crystal  symmetry  case  method  remark  result  experiment
ReO3-type ScF3  -  -  DFT-PBE  -  volume 16.7 Å³/atom  volume = 16.15 Å³/atom (300 K, diffraction)
tetragonal Zn4Bi2S  P4/mmm  -  MACE-MPA-0 (machine-learned potential)  without LO-TO splitting  highest zone-center phonon frequency 188 cm-1  -
zinc-blende BP  F-43m  -  HSE06@PBE  -  calculated band gap 1.96 eV  band gap = 2.0 eV (adamantine, 300 K)
cubic LaYGa2O6  Fm-3m  -  HSE06@PBE  -  calculated smallest direct gap 4.791 eV  -
orthorhombic BAl3As4  Amm2  biaxial ε∥ = +1.5%, (100) plane  DFT (LDA)  doubtful: the gap is so narrow that the bands may be inverted  hole mass (harmonic mean over directions) 0.152 m_e  -
PbCdI4  P3m1  -  PET-OMAD-S+D3(BJ) (machine-learned potential)  without LO-TO splitting  highest zone-center phonon frequency 141 cm-1  -
hexagonal Ag3Cu3Sn2  P-6m2  -  DFT-r2SCAN  -  volume 16.6 Å³/atom  -
monoclinic TiSi2O6  C2  -  DFT (LDA)  -  calculated smallest direct gap 4.358 eV  -
orthorhombic SnC7  Pmm2  -  DFT-PBE  -  density of states within about 0.2 eV of the Fermi level 0.060 states/eV per atom  -
tetragonal HfGeO4  P-4m2  under an applied pressure of 4 GPa  PBE0@PBE  -  calculated smallest direct gap 3.236 eV  -
InGaAsBi  P3m1  -  PBEsol+D3(BJ)  -  calculated band gap 0.00 eV  -
CuPt-ordered In2AsSb  R3m  biaxial ε∥ = -1.6%, (11-20) plane  DFT-PBEsol  -  strain normal to the (11-20) plane 1.263 %  -
rhombohedral InGaAsSb  R3m  biaxial ε∥ = +3%, (0001) plane  DFT (LDA)  -  lattice constant a 4.397 Å; lattice constant c 20.78 Å; density 5.460 g/cm³; mean distance to the nearest neighbour 2.617 Å; shortest distance from As to its first shell of neighbours 2.613 Å; longest distance from As to its first shell of neighbours 2.618 Å  -
orthorhombic GeSn3O8  Cmmm  -  PET-OMat-S (machine-learned potential)  -  volume 11.9 Å³/atom  -
rhombohedral V4NbN5  R-3m  -  MACE-MPA-0 (machine-learned potential)  -  shear modulus (Hill average) 98.47 GPa; Young's modulus (Hill average) 263.7 GPa; elastic constant C11 395.1 GPa; elastic constant C12 205.6 GPa; elastic constant C13 219.0 GPa; elastic constant C33 381.0 GPa  -
CuAu-ordered Ga2PAs  P-4m2  biaxially strained by +1% in the (001) plane, cell otherwise fixed  DFT-PBE  -  lowest optical phonon at the zone centre (negative if imaginary) 90.37 cm⁻¹  -